DFT results

Nb2Co2In in P4/mbm, (100) surface, 3.5 Å film by PBEsol -> surface energy 2.4 J m-2
Nb2TiMoC4 in I-4m2, (100) surface, 6.6 Å film by PBEsol -> surface energy 1.7 J m-2
L21 TiFe$_2$Al, (110) surface, film 4.1 angstroms in thickness by r2SCAN (remark: doubtful) -> calculated energy band gap 0.0 eV
Ta-Mo-Zn compound Ta$_2$MoZn in P4/mmm, No. 123 by r2SCAN -> length of lattice vector a 3.273 Å, c-axis length 6.094 Å
La$_3$Ni$_2$Ge$_2$ (lanthanum nickel germanide) in Immm, No. 71, (100) surface, film 8.5 angstroms in thickness by r2SCAN -> WF 3.1 eV
ZnGa$_2$SeTe$_3$ in P1, No. 1 by r2SCAN -> bulk modulus 37 GPa
Sr-Mg-Zn compound Sr$_2$MgZn in P4/mmm, No. 123, (110) surface, film 8.2 angstroms in thickness by r2SCAN+SOC (remark: doubtful) -> DOS within ~0.2 eV of E$_F$ 0.959 states/eV per atom
Sn2Si5C in Cm by PET-OMAD-S (machine-learned potential) -> volume per atom 20 Å³ per atom
TaRhGe (tantalum rhodium germanide) in Pnma, No. 62, (010) surface, film 3.8 angstroms in thickness by r2SCAN -> WF 4.5 eV
YHSe$_2$ in P2$_1$/m, No. 11 by HSE06+D3 -> calculated energy band gap 2.6 eV
stannite Cu2CdSnSe4 in I-42m, Au substituting for Cu, 1 in 10 by vdW-DF2 -> calculated occupied-unoccupied gap 0.000 eV
LiAgAl$_2$Sn$_2$Se$_8$ in Imm2, No. 44 by HSE06 -> calculated energy band gap 0.8 eV
Be$_2$Cd$_2$Sn$_3$PbAs$_8$ in C2, No. 5 by r2SCAN -> average nearest-neighbor distance around Sn (CN = 4) 2.629 Å, average nearest-neighbor distance around Pb (CN = 4) 2.736 Å
CsRbIn$_2$O$_2$ (cesium rubidium indium oxide) in Cm, No. 8, (010) surface, film 7.1 angstroms in thickness by HSE03+SOC (remark: doubtful: the cells may differ in a second way, such as a distortion that only some of them made, so their differences needn't come from the stated change) -> calculated minimum direct band gap 1.440 eV
BaLaAgS$_3$ (barium lanthanum silver sulfide) in Cmcm, No. 63, Se replacing S (5-fold site), substituted fraction x = 1/18 by HSE06 (remark: doubtful: it includes the strain energy of another functional's geometry) -> ΔE$_{sub}$ 0.1 eV
arsenic(II) sulfide in C2/m, No. 12 by r2SCAN+D3(BJ) (remark: doubtful: it relaxed to a cell whose proportions differ from the given one's by over 8%) -> bulk modulus 22 GPa; vs experimental value: AsS (P21/c): bulk modulus = 10.5 GPa (single crystal, hydrostatic single-crystal X-ray diffraction to 5.4 GPa)
In$_2$GaP$_2$As in Cm, No. 8, Ge replacing P (site 2 of 4), substituted fraction x = 1/12 by r2SCAN -> calculated largest eigenvalue gap in the neighborhood of the Fermi level 0.638 eV, calculated occupied-unoccupied gap 0.000 eV
titanium disilicide in P3$_2$12, No. 153, Pb replacing Ti, substituted fraction x = 1/9 by r2SCAN -> length of lattice vector a 4.782 Å, c-axis length 6.645 Å, mean distance between the dopant and its 10 nearest neighbours 2.912 Å, relative change in mean atomic volume 4.592 %
Ca-Sc-Pt-Al compound CaScPt$_2$Al in I$\bar{4}$m2, No. 119, (100) surface, film 6.2 angstroms in thickness by HSE06 -> DOS within ~0.2 eV of E$_F$ 0.385 states/eV per atom
HfSnS$_3$Se in P$\bar{1}$, No. 2, P replacing Se, substituted fraction x = 1/4 by r2SCAN+D3(BJ)-ATM -> ΔE$_{sub}$ 2.4 eV
Bi3TeS2 in P-3m1, neutral Bi vacancy (next to 6 S), 48-atom cell, from the pure elements by SevenNet-0+D3(BJ) (machine-learned potential) -> formation enthalpy 2.0 eV
CdAt$_2$ in Fdd2, No. 43 by optPBE-vdW -> hole effective mass m$_h$* harmonically averaged over directions 0.412 mₑ
LaRuRhAs$_2$ (lanthanum ruthenium rhodium arsenide) in I$\bar{4}$m2, No. 119, neutral interstitial H, 25-atom host supercell, chemical potentials taken from the elemental phases by PBEsol -> formation enthalpy 0.3 eV
Pd2In3 in P-3m1, Ti substituting for In (6-fold site), 1 in 18 by PBEsol -> DOS within ~0.4 eV of E$_F$ 0.378 states/eV per atom